tetragonal CsNbO3 [P4mm] by DFT (PBEsol) -> lowest Γ-point phonon frequency excluding acoustic modes (imaginary reported as negative) 88.64 1/cm, mean high-frequency relative permittivity 4.322, directionally averaged lattice thermal conductivity κ_L at room temperature 3.479 W m-1 K-1, basal-plane (⊥ c) lattice thermal conductivity at room temperature 4.340 W m-1 K-1, c-axis phonon thermal conductivity κ_ph at room temperature 1.756 W m-1 K-1, mean κ_lat of the monoisotopic crystal at room temperature 3.482 W m-1 K-1
trigonal Ca3Se2Te [P-3m1] by TASK -> average electron effective mass 0.40 m_0
rhombohedral Sn7SSe5Te [R3m], in the unit cell of Ge7SSe5Te by HSE06 hybrid DFT -> computed energy band gap 0.0 eV
tetragonal LiNiBr4 [I-4] by DD-RSH-CAM -> net magnetic moment μ 0.0 μ_B/atom
monoclinic Cs2KInCl4 [P2/m] by r2SCAN meta-GGA -> volume per atom 37 Å^3/atom
BaNaMg2In2 [P-3m1] by DFT (PBEsol) -> bulk modulus 28 GPa
cubic MgScPtAu [F-43m] by DFT (PBEsol) -> C44 59.67 GPa, Poisson's ratio (Voigt–Reuss–Hill average) 0.355, longitudinal sound speed in the polycrystalline material 3.995 km/s, aggregate shear-wave velocity V_S 1.893 km/s, Θ_D (elastic) 245.8 K
monoclinic AuGeSiP3 [Cm] by OFR2 -> heat of formation -0.1 eV/atom
CsCuSe [Cmcm] by DFT-LDA -> computed energy band gap 1.6 eV
trigonal Cd3Zn3S2Se4 [P3m1] by Stillinger-Weber (force field) (remark: without LO-TO splitting) -> top zone-centre optical mode 418 1/cm
CsKBe2Br6 [Cm], +1.5% biaxial strain in the (100) plane by HSE06+BSE -> binding energy E_b of the lowest-energy direct exciton 0.713 eV, refractive index at 589 nm including excitonic effects 1.849
trigonal Sn2Ge4SeTe5 [P3m1] by r2SCAN meta-GGA -> average electron effective mass 0.25 m_0
monoclinic Ba3SrMg2S6 [Cm] by PET-OMat-S (machine-learned potential) -> G_Hill 15.94 GPa, E_VRH 42.25 GPa, Poisson's ratio (Voigt–Reuss–Hill average) 0.326, longitudinal sound speed in the polycrystalline material 4.102 km/s, aggregate shear-wave velocity V_S 2.085 km/s, Θ_D (elastic) 229.2 K
trigonal MgHgZnSe3 [P3m1] by BLYP (remark: without LO-TO splitting) -> top zone-centre optical mode 286 1/cm
tetragonal Nb3Mo4Cu [I4/mmm] by HSE12 -> computed energy band gap 0.0 eV
full-Heusler Ba2AuSb by HSE06 hybrid DFT -> computed energy band gap 1.0 eV
monoclinic SnHfV2S8 [P2/m] by r2SCAN+D3(BJ) -> lowest Γ-point phonon frequency excluding acoustic modes (imaginary reported as negative) -135.8 1/cm
cubic SrF2 [Fm-3m] by DFT (PBEsol) -> longitudinal sound speed in the polycrystalline material 5.245 km/s, aggregate shear-wave velocity V_S 2.815 km/s, Θ_D (elastic) 371.4 K; vs lab value: longitudinal speed of sound = 5.248 km/s (fluorite, 295 K, Hill average of single-crystal constants, ultrasonic pulse), transverse speed of sound = 2.92 km/s (fluorite), Debye temperature = 380 K (from elastic constants, ultrasonic elastic constants at low temperature)
B3 MgTe, under +2.25% shear between [001] and [110] by r2SCAN50 -> computed minimum direct band gap 5.446 eV; vs lab value: unstrained MgTe (F-43m): band gap = 3.6 eV
LaAuGa2 [R-3m], +3% biaxial strain in the (0001) plane, other dimensions held by r2SCAN meta-GGA -> mean nearest-neighbor separation 2.835 angstrom, shortest center-to-vertex distance in the Ga coordination polyhedron 2.705 angstrom, longest Ga–neighbour distance in the first coordination sphere 3.484 angstrom
tetragonal Ag6S2Se [I4/mmm] by r2SCAN+D3(BJ) (remark: doubtful: it includes the strain energy of another functional's geometry) -> heat of formation -0.1 eV/atom
triclinic Mg2ScWS3O3 [P1] by WC -> heat of formation -1.9 eV/atom
ZnSc2ZrN4 [I-4] by r2SCAN meta-GGA (remark: without LO-TO splitting) -> top zone-centre optical mode 691 1/cm
tetragonal BaRhNiGa2 [I-4m2] by DFT (PBEsol) -> heat of formation -0.5 eV/atom
monoclinic Nb4Ni [C2/m] by r2SCAN meta-GGA -> avg. NN distance at the Ni site (14 neighbors) 2.948 angstrom
LuCu4In [F-43m] by WC -> electronic density of states near the Fermi level (within about 0.2 eV) 0.112 states/eV per atom
BiSeBr [P21/m] by DFT-LDA (remark: without LO-TO splitting) -> top zone-centre optical mode 186 1/cm; vs lab value: BiSeBr (Pnma): highest zone-centre phonon = 180 cm⁻¹ (film, Raman)
trigonal HfZrTiSe6 [P312], pressurized to 2 GPa by HSE06+D3(BJ) (remark: doubtful: the gap is so narrow that the bands may be crossed or inverted) -> computed energy band gap 0.1 eV
Cu2HfSTe2 [C2/m] by DFT (PBEsol) (remark: doubtful: the gap is so narrow that the bands may be inverted) -> average electron effective mass 1.15 m_0
hexagonal Na3P [P63/mmc] by HSE06 hybrid DFT -> computed energy band gap 1.1 eV
rhombohedral LiK2BiBr6 [R3] by DFT (PBEsol) -> volume per atom 32 Å^3/atom
orthorhombic SrGa2O4 [Pnma] by MACE-MPA-0 (machine-learned potential) -> heat of formation -2.3 eV/atom